magnesium indium selenide (space group I-42m) | WC | cell volume per atom: 27.7 Å^3/atom
Ag2Ga2SSe3 (space group C2) | SG4 | cell volume per atom: 23.0 Å^3/atom
2H-WS2 (space group P63/mmc) | r2SCAN+D3(BJ) | cell volume per atom: 18.0 Å^3/atom [measured: volume 17.68 Å³/atom (diffraction)]
TaTiNb4Si4 (space group P4/m), (001)-plane biaxial strain: -0.5% | SOGGA | cell volume per atom: 15.2 Å^3/atom
NiCu3In2 (space group P-3m1), (10-10)-plane biaxial strain: -1.2% | MACE-MPA-0 (machine-learned potential) | cell volume per atom: 14.7 Å^3/atom
PdIn (space group P6_3/mmc) | HSE06 | cell volume per atom: 20.3 Å^3/atom
mercury(II) telluride (space group P3_221), (11-20)-plane biaxial strain: -1% | optB88-vdW | cell volume per atom: 31.8 Å^3/atom [measured: unstrained HgTe (F-43m): volume 33.50 Å³/atom (diffraction)]
NbSiAs (space group P4/nmm), -3% biaxial strain in the (110) plane | LDA | cell volume per atom: 14.9 Å^3/atom [measured: unstrained NbSiAs (P4/nmm): volume 16.04 Å³/atom (diffraction)]
Cd2Sn2SSe2Te (space group Pmm2) | HSE06 | cell volume per atom: 25.7 Å^3/atom
SrV2O6 (space group C2/m), +0.8% biaxial strain in the (010) plane | r²SCAN | cell volume per atom: 13.3 Å^3/atom [measured: unstrained SrV2O6 (Pnma): volume 12.49 Å³/atom (diffraction)]
SrLaPd2P2 (space group P-3m1) | r²SCAN | cell volume per atom: 21.6 Å^3/atom
HfTeF2 (space group R3m) | PBEsol+D3(BJ)+SOC | cell volume per atom: 15.6 Å^3/atom
K2AuBi (space group Cmcm) | AM05 | cell volume per atom: 35.6 Å^3/atom
Al3P2As (space group Imm2) | PBEsol | cell volume per atom: 21.2 Å^3/atom
disodium diselenide (space group R3m) | BLYP | cell volume per atom: 28.0 Å^3/atom
La4Ga2O (space group I4/mmm) | HSE03 | cell volume per atom: 27.9 Å^3/atom
SnBi2Se2Te2 (space group R3m), (0001)-plane biaxial strain: +0.8% | rVV10 | cell volume per atom: 32.8 Å^3/atom
ordered Ti2Ga0.5In0.5 (space group P-6m2) | HSE06 | cell volume per atom: 17.1 Å^3/atom
SrB2C2 (space group P4/mbm) | SCAN | cell volume per atom: 11.9 Å^3/atom
Rh2Al3 (space group P-3m1) | r²SCAN | cell volume per atom: 15.3 Å^3/atom
AuSeH (space group P-1) | rev-vdW-DF2 | cell volume per atom: 22.0 Å^3/atom
Cu2GeSe2Te (space group Imm2) | LDA | cell volume per atom: 22.2 Å^3/atom
NaBaTa2O6 (space group P4/mmm) | BEEF-vdW | cell volume per atom: 13.4 Å^3/atom
ZrPb2CGe2 (space group I-4m2) | r²SCAN | cell volume per atom: 23.6 Å^3/atom